Computed values

H in the Al matrix (T = 700 K); r2SCAN; free energy of segregation to grain boundaries -0.195 eV; segregation energy at the deepest site -0.359 eV; volume added per dissolved atom 4.23 Å³
face-centered cubic Ag(100)/InSe(0001) [P6<sub>3</sub>/mmc] interface; r2SCAN+rVV10; shortest distance across 2.79 Å; interface dipole 0.00751 eV
Pm-3m Cu3Au(111) on Im-3m W(111), fit 3; r2SCAN+rVV10; work of separation 3.68 J/m²; shortest distance across 2.47 Å; contact potential 0.811 eV
orthorhombic Cu<sub>3</sub>Ge(100) contact on tetragonal AlInP<sub>2</sub>(100) [zincblende (110)]; r2SCAN+rVV10 with HSE06 band edges (remark: this method failed a lab check: a barrier's change between two metals on one substrate); electron barrier 0.893 eV; hole barrier 1.29 eV
R-3m TlBiS2(10-14) on F-43m InP(100), fit 4; r2SCAN+rVV10; work of separation 0.811 J/m²; shortest distance across 2.68 Å; interface dipole -0.689 eV
β-berlinite (AlPO<sub>4</sub>); r2SCAN; electronic permittivity by r2SCAN 2.20; vs expt.: AlPO4 (P3221): electronic permittivity = 2.35 (along c, optical value quoted from Weber's handbook)
orthorhombic CaMnO<sub>3</sub>(010)/monoclinic AlGa<sub>3</sub>N<sub>4</sub>(010) [wurtzite (11-20)] interface; r2SCAN+rVV10; work of separation 3.35 J/m²; shortest distance across 1.89 Å; interface dipole 0.922 eV
P4/mbm V3B2(100) on R-3 ZnSnF6(01-12); r2SCAN+rVV10 (remark: this method failed a lab check: work of separation); work of separation 2.79 J/m²
Sc<sub>2</sub>MgGa<sub>2</sub> (P4/mbm, tetragonal); r2SCAN; formation energy -0.57 eV per atom
cubic K<sub>2</sub>Pt(111)/rhombohedral Al<sub>2</sub>O<sub>3</sub>(0001) interface, lattice match 2; r2SCAN+rVV10; work of separation 1.16 J/m²; shortest distance across 2.52 Å; interface dipole -2.21 eV
cubic CoAl(111)/tetragonal Ti<sub>5</sub>Se<sub>4</sub>(110) interface, lattice match 2; r2SCAN+rVV10; work of separation 2.33 J/m²; shortest distance across 2.18 Å; contact potential 0.875 eV
trigonal MgCl<sub>2</sub>(0001)/orthorhombic RuSb<sub>2</sub>(110); r2SCAN+rVV10 with HSE06 band edges; valence offset (film less substrate) -4.16 eV; conduction offset (film less substrate) 2.32 eV
monoclinic Bi<sub>2</sub>O<sub>3</sub>(11-1)/GaSe(0001) [P6<sub>3</sub>/mmc]; r2SCAN+rVV10 with HSE06 band edges; valence offset (film less substrate) -0.359 eV; conduction offset (film less substrate) 0.907 eV
NiSi2 on GaP(001); r2SCAN; interface energy 0.370 J/m²
monoclinic XeF<sub>4</sub>(11-1)/hexagonal AgCoO<sub>2</sub>(0001) interface; r2SCAN+rVV10; work of separation 1.83 J/m²; shortest distance across 2.10 Å; interface dipole 2.32 eV
rock salt ZrN (Fm-3m, cubic); PBEsol; bulk modulus 270 GPa; vs expt.: bulk modulus = 248 GPa
MoTe2 on SnS2; HSE06 with r2SCAN's spin-orbit shift (remark: unreliable, as it has next to no gap); theoretical lower sheet's gap 2.46 eV; theoretical upper sheet's gap 1.37 eV
CoSi deposited on ZnTe(001); r2SCAN with HSE06 band edges (remark: this method failed a lab check: a barrier's change between two contacts on one III–V crystal; this method failed a lab check: a barrier's change between two nitrides or other such compounds on Si or Ge); electron barrier 1.08 eV; hole barrier 0.876 eV
body-centered tetragonal In(101)/trigonal Se(10-10) interface; r2SCAN+rVV10 (remark: this method failed a lab check: work of separation); work of separation 0.867 J/m²
stack of two WCu<sub>2</sub>Te<sub>4</sub> monolayers; r2SCAN+rVV10; normal stiffness 56.1 GPa/nm; shear stiffness 23.1 GPa/nm; gap between the layers' outermost nuclei 2.78 Å
R-3m Al4C3(0001) on P63mc ZnO(11-20), fit 3; r2SCAN+rVV10 with HSE06 band edges; valence offset (film less substrate) 1.76 eV; conduction offset (film less substrate) 1.38 eV
junction between Zn0.625Hg0.375S and ZnSe0.375S0.625, (110) orientation, at the in-plane lattice constant of Zn0.625Hg0.375S; HSE06 + SOC; electron barrier from the first layer into the second 0.783 eV; hole barrier from the first layer into the second -0.0457 eV; theoretical first layer's gap 1.92 eV; theoretical second layer's gap 2.66 eV
Pb on BeTe(001); r2SCAN; interface energy 0.399 J/m²
hexagonal ScTe(10-10)/trigonal ZrTe<sub>2</sub>(0001) interface; r2SCAN+rVV10; work of separation 0.235 J/m²; shortest distance across 3.37 Å; contact potential -1.45 eV
NbB2 on Ga2AsP(001); r2SCAN; interface energy 1.13 J/m²
YAs deposited on BP(110); r2SCAN with HSE06 band edges (remark: this method failed a lab check: a barrier's change between two contacts on one III–V crystal; this method failed a lab check: a barrier's change between two nitrides or other such compounds on Si or Ge); electron barrier 1.29 eV; hole barrier 0.657 eV
Fm-3m HfO2(111) on F-43m BeSe(111)B, fit 3; r2SCAN+rVV10; work of separation 1.48 J/m²; shortest distance across 1.47 Å; interface dipole -0.278 eV
1L MoS<sub>2</sub> in contact with Ta(100); r2SCAN+rVV10 with HSE06 band edges (remark: the sheet didn't stay whole; this method failed a lab check: a barrier's change between two contacts, against spectra); electron barrier 0.959 eV; hole barrier 1.12 eV
junction between GaAs and Al<sub>0.5625</sub>In<sub>0.4375</sub>As, (001) orientation, at the in-plane lattice constant of In<sub>0.6875</sub>Ga<sub>0.3125</sub>P; HSE06 + SOC; electron barrier from the first layer into the second 0.263 eV; hole barrier from the first layer into the second 0.304 eV; theoretical first layer's gap 1.07 eV; theoretical second layer's gap 1.64 eV
fcc Pt(100)/cubic MgTe<sub>2</sub>(100) interface; r2SCAN+rVV10 (remark: this method failed a lab check: work of separation); work of separation 2.22 J/m²
junction between Al<sub>0.3125</sub>Ga<sub>0.6875</sub>As<sub>0.75</sub>P<sub>0.25</sub> and Ga<sub>0.75</sub>In<sub>0.25</sub>As, (001) orientation, at the in-plane lattice constant of GaAs; HSE06 + SOC; electron barrier from the first layer into the second -0.568 eV; hole barrier from the first layer into the second -0.362 eV; theoretical first layer's gap 1.88 eV; theoretical second layer's gap 0.950 eV
orthorhombic MgSiN<sub>2</sub>(100)/cubic CaS(100); r2SCAN+rVV10 with HSE06 band edges; valence offset (film less substrate) -1.00 eV; conduction offset (film less substrate) 1.19 eV